Experimentally, V2C (Pbcn) has a volume of 10.99 Å³/atom (diffraction). According to SevenNet-l3i5 (machine-learned potential), trigonal V2C (vanadium hemicarbide) [P-3m1] has an atomic volume of 11.0 Å³/atom.

At the r2SCAN meta-GGA level, monoclinic AsS4Sc4 [C2/m] (+3% [100] uniaxial strain) shows an atomic volume of 20.8 Å³/atom.

At the r2SCAN meta-GGA level, orthorhombic Al4GeO4 [Cmc21] shows an atomic volume of 15.5 Å³/atom.

According to r2SCAN meta-GGA, trigonal Li2PbF6 (lithium hexafluoroplumbate(IV)) [P321] has an atomic volume of 11.8 Å³/atom.

At the DFT (PBEsol) level, trigonal F6MgZn2 [P-31m] shows an atomic volume of 11.2 Å³/atom.

At the HSE06+D3 level, triclinic C18H4F4N4O4 [P-1] shows an atomic volume of 11.3 Å³/atom.

According to DFT (PBEsol), rhombohedral CoFePt5 [R3m] has an atomic volume of 14.1 Å³/atom.

According to HSE06 hybrid DFT, LiIrSi2O6 [R3] has an atomic volume of 8.5 Å³/atom.